Computed values

formula & space group & system & method & remark & result & observed \\
\hline
ScPb2SbO6 & Imm2 & -2.4% biaxial strain in the (100) plane, other dimensions held & PBE & - & computed minimum direct band gap 2.857 eV & - \\
Mo3CrN4 & P-6m2 & +0.8% biaxial strain in the (0001) plane & SevenNet-0 (machine-learned potential) & - & cell volume per atom 10.1 Å³/atom & - \\
AlBN2 & Pmma & at 3 GPa & LDA & - & computed minimum direct band gap 2.744 eV & - \\
RbMgLaMoO6 & F-43m, No. 216 & - & revTPSS & doubtful & mh* (harmonic average over directions) 1.591 m_0 & - \\
HfWTi2Si4 & Pm, No. 6 & - & PET-MAD-S 1.6 (machine-learned potential) & without LO-TO splitting & maximum zone-center phonon frequency (no LO-TO splitting) 467 cm^-1 & - \\
BaMgHfTiO6 & F-43m & - & PBEsol & - & ρ_calc 6.322 g cm⁻³; average nearest-neighbor distance ⟨dNN⟩ 2.130 Å; length of lattice vector a 7.982 Å; mean Mg-site bond distance (CN = 12) 2.822 Å & - \\
TiNb3Co4 & P4/mmm, No. 123 & +1% (001) biaxial strain & PBE & - & computed bandgap energy 0.00 eV & - \\
carbon dioxide (CO2) & C222_1, No. 20 & - & PBEsol & - & cell volume per atom 7.9 Å³/atom & CO2 (Pa-3): volume = 14.82 Å³/atom (150 K, diffraction) \\
ordered Hf0.5Zr0.5O2 & Pmmn, No. 59 & [100]–[001] shear strain: +6.75% & PBEsol & doubtful & mh* (harmonic average over directions) 1.504 m_0 & - \\
WMo2S6 & P3m1 & -1% uniaxial strain along [11-20] & PBE0@PBE & - & computed minimum direct band gap 2.872 eV & - \\
TiSiO4 & Cmmm & -1% biaxial strain in the (001) plane & LDA & - & mh* (harmonic average over directions) 1.547 m_0; strain energy 2.753 meV per atom; mean in-plane stress σ∥ (positive = tensile) -5.099 GPa & - \\
NbCr2Si6 & C222, No. 21 & under biaxial strain of +2% in the (001) plane, other dimensions fixed & PBE & - & D(E) averaged from about 0.2 eV below to about 0.2 eV above EF 0.447 states/eV per atom; strain energy 12.70 meV per atom; mean in-plane stress σ∥ (positive = tensile) 7.689 GPa & - \\
MnCo2NiAl4 & Cmmm, No. 65 & Cmmm ordering, 71% unlike pairs & revPBE & - & computed bandgap energy 0.00 eV & - \\
β-silver tetraiodomercurate & - & -1.2% (001) biaxial strain & PBE & - & computed minimum direct band gap 1.196 eV & Ag2HgI4 (I-4): band gap = 2.45 eV (nanostructure, diffuse reflectance) \\
ferroelectric orthorhombic zirconia & - & under biaxial strain of +1% in the (001) plane, other dimensions fixed & PBE & - & mh* (harmonic average over directions) 1.880 m_0; strain energy 3.123 meV per atom; mean in-plane stress σ∥ (positive = tensile) 4.137 GPa & - \\
ScAuGa & P6_3mc, No. 186 & - & LAK & - & D(E) averaged from about 0.2 eV below to about 0.2 eV above EF 0.472 states/eV per atom & - \\
smithsonite (zinc carbonate) & - & uniaxial strain ∥ [0001]: -3.6% & GW (G0W0 from PBE) & - & computed minimum direct band gap 7.297 eV & - \\
MgZnSn2O6 & R3, No. 146 & - & PET-OMAD-S (machine-learned potential) & - & cell volume per atom 11.4 Å³/atom & - \\
TiVO4 & I41md & - & PBEsol & - & formation enthalpy -2.79 eV per atom & - \\
KS4Cl & F-43m, No. 216 & at a pressure of 4.5 GPa & PBE & - & computed bandgap energy 0.00 eV & - \\
Ba2HfTiO6 & P4/mmm, No. 123 & at a pressure of 8 GPa & PBE & - & cell volume per atom 13.3 Å³/atom & - \\
SrMnBi2 & I-4m2, No. 119 & uniaxial strain ∥ [110]: +0.75% & PBE & - & largest local magnetic moment (spin contribution) 4.476 Bohr magnetons & unstrained SrMnBi2 (I4/mmm): ordered moment = 3.75 μB (single crystal, for Mn, 10 K, single-crystal neutron diffraction) \\
Fe2Co3Pt3 & P-4m2 & +1.6% biaxial strain in the (001) plane & AM05 & - & net magnetic moment μ 1.49 μB/atom & - \\
Zr2TaNbN4 & P-6m2, No. 187 & under biaxial strain of +1.5% in the (11-20) plane, other dimensions fixed & PBEsol & - & D(E) averaged from about 0.2 eV below to about 0.2 eV above EF 0.370 states/eV per atom; strain energy 10.90 meV per atom; mean in-plane stress σ∥ (positive = tensile) 10.24 GPa & - \\